Simulation summary

r2SCAN run on Ti5AlSb2 [I4/mcm, no. 140] finished: D_calc = 5.95 g/cm3, ΔE vs. competing phases = -33 meV per atom, cohesion energy = 4.58 eV per atom, D(E_F) = 0.69 per eV per atom
r2SCAN run on NiCo3Fe2O8 [C2/m, no. 12] finished: D_calc = 5.79 g/cm3, ΔE vs. competing phases = 45 meV per atom, cohesion energy = 5.06 eV per atom
r2SCAN run on ZnC2O4 [P21/c] finished: r2SCAN-calculated ε_inf = 3.00
HSE06 run on Sr(N3)Br [P21/m] finished: computed band-gap energy = 5.27 eV
r2SCAN run on RbBiClF6 [P-1] finished: D_calc = 4.43 g/cm3, ΔE vs. competing phases = 12 meV per atom, cohesion energy = 3.20 eV per atom
r²SCAN+U run on LiFeF4 [P21212] finished: maximum spin polarization of the current over all directions = 0.0 %, maximum altermagnetic splitting ΔE_max = 0.00 eV, mean altermagnetic band splitting = 0.000 eV, energy gain of the most stable altermagnetic configuration over the lowest non-altermagnetic one = -0.3 meV per magnetic atom
r²SCAN+rVV10 run on KOH·4H2O [Cmm2, no. 35] finished: V/N = 7.6 Å^3/atom [experimental value: KH9O5 (P21/c): volume 9.34 Å³/atom (diffraction)]
r2SCAN run on La2Fe5Ni12 [R32, no. 155] finished: total magnetic moment per atom = 1.05 μ_B/atom
r2SCAN run on Sc3Pt3BeSi2 [P-62m, no. 189] finished: E_f = -1.16 eV per atom
PBE run on antifluorite Be2B finished: computed band-gap energy = 0.00 eV
HSE06 run on Sr2ZnO2Cl2 [I4/mmm, no. 139] finished: E_f = -2.38 eV per atom
r²SCAN+rVV10 run on AgCoCl3 [C222_1, no. 20] finished: highest magnetic moment on any atom = 2.47 μ_B, saturation magnetic polarisation J_s = 0.00 T, lowest energy among non-FM spin configurations, referenced to FM = -16.6 meV per magnetic atom
r2SCAN run on NaTiTaO5 [P2_1/m, no. 11] finished: computed band-gap energy = 3.59 eV
r2SCAN run on Nd2O3 [Pmma, no. 51] (remark: 4f moments left out) finished: total magnetic moment per atom = 0.00 μ_B/atom
r²SCAN+U run on Li5Fe3O8 [P1] finished: highest magnetic moment on any atom = 3.81 μ_B, saturation magnetic polarisation J_s = 0.00 T, lowest energy among non-FM spin configurations, referenced to FM = -19 meV per magnetic atom
r²SCAN+rVV10 run on Pb3Te2Se [Imm2] finished: D_calc = 8.13 g/cm3, ΔE vs. competing phases = 14 meV per atom, cohesion energy = 3.37 eV per atom